Calculations on SrNi3 (space group R-3m) with PET-OMat-S (machine-learned potential) yield a volume of 18.2 Å³/atom.
Calculations on Fe2Co2Ni3Pd3 (space group Pm) (1 + 1 superlattice) with PBEsol yield a volume of 12.0 Å³/atom.
With PBEsol, we obtain for Pt3Rh3Mg4In2 (space group P4/mmm) (1 + 1 superlattice) a volume of 15.6 Å³/atom.
With HSE06, we obtain for CdHgC2N4 (space group R-3m) (2 + 2 superlattice) a volume of 13.7 Å³/atom.
With PBEsol, we obtain for MoPtSi (space group Pnma) a volume of 14.3 Å³/atom.
Calculations on FePtNi (space group P-6m2) with PBEsol yield a volume of 12.5 Å³/atom.
Calculations on hcp nickel (space group P6_3/mmc) with CHGNet 0.3.0 (machine-learned potential) yield a volume of 10.7 Å³/atom. When Ni (Fm-3m) is measured, the volume is 10.94 Å³/atom (293 K, diffraction).
Calculations on MgPb2SnSe2S2 (space group P2_1/m) (2 + 2 superlattice) with HSE06 yield a volume of 25.3 Å³/atom.